DFT results

crystal	symmetry	system	observed	method	remark	result
BaPbO3	Imma	neutral Pb vacancy, 30-atom cell	-	r2SCAN meta-GGA	-	mean radial displacement of the defect's first coordination shell (positive outward) 0.114 angstrom; maximum change in position of a host atom 0.330 angstrom
LaAlO$_{3}$	No. 140	neutral O self-interstitial ($\mathrm{O_{i}}$), supercell size: 40 atoms	undoped LaAlO3 (perovskite, R-3c): band gap = 5.6 eV	HSE06@PBE	-	calculated largest E$_{g}$ near the Fermi energy 5.721 eV; calculated energy gap between occupied and unoccupied states 5.721 eV
TiSiN$_{2}$O	No. 8	-	-	SCAN	-	calculated largest E$_{g}$ near the Fermi energy 2.389 eV; calculated energy gap between occupied and unoccupied states 2.389 eV
(11$\bar{2}$0)-oriented NiAgIn$_{3}$ surface	No. 156	t$_{film}$ = 7.0 Å	-	GGA-PBE	-	DOS within ~0.2 eV of E$_{F}$ 0.479 states/eV per atom
Cr$_{3}$CoS$_{4}$Br$_{4}$	No. 38	atomically thin sheet, 2L	-	rev-vdW-DF2	doubtful	work function Φ 5.98 eV
MgSiO3	R3c	(11-20) surface, 4.9 Å film	-	GGA-PBE	-	CBM depth below vacuum 3.09 eV
(10$\bar{1}$0)-oriented HfTi$_{2}$C$_{3}$ surface	No. 164	t$_{film}$ = 8.2 Å	-	revPBE	-	DOS within ~0.2 eV of E$_{F}$ 0.603 states/eV per atom
(0 0 1)-oriented K$_{3}$Cl$_{2}$Br surface	No. 71	t$_{film}$ = 6.9 Å	-	GGA-PBE	-	specific surface energy 0.28 J/m^2
low cristobalite (SiO$_{2}$)	-	(0 0 1) slab, t$_{film}$ = 8.9 Å	bulk SiO2 (P42/mnm): optical gap = 8.75 eV (single crystal, 290 K, optical absorption threshold)	HSE06 hybrid DFT	-	calculated minimum direct band gap 5.348 eV
CoSnO$_{3}$	No. 155	-	-	GGA-PBEsol	-	net magnetization 0.60 μB per atom
(0 1 0)-oriented TaNbP$_{2}$ surface	No. 25	t$_{film}$ = 11.6 Å	-	r2SCAN meta-GGA	-	specific surface energy 2.82 J/m^2
Ba$_{2}$AlTaO$_{6}$	No. 123	-	-	GGA-PBE	-	calculated largest E$_{g}$ near the Fermi energy 0.948 eV; calculated energy gap between occupied and unoccupied states 0.948 eV
(11$\bar{2}$0)-oriented Ga$_{2}$Al$_{3}$As$_{5}$ surface	No. 8	t$_{film}$ = 8.0 Å	-	SCAN	-	calculated minimum direct band gap 1.756 eV
Al3InGa2As6	P1	-	-	r2SCAN meta-GGA	-	formation enthalpy -0.53 eV/atom
As$_{2}$Te$_{3}$	No. 12	I at the Te position (ITe) (site 2 of 3), substituted fraction x = 1/18	-	optB88-vdW	-	calculated energy gap between occupied and unoccupied states 0.000 eV
TiSi2-type TiGe$_{2}$	-	-	a = 8.618, b = 5.037, c = 8.796 Å (powder XRD, on the paper's own axes), density = 6.69 g/cm³ (TiSi2 type, X-ray)	GGA-PBE	-	unit-cell parameter a 5.066 angstrom; unit cell dimension b 8.653 angstrom; c 8.829 angstrom; density ρ 6.628 g/cc; mean NN distance 2.640 angstrom; minimum atomic pair distance r$_{min}$ 2.640 angstrom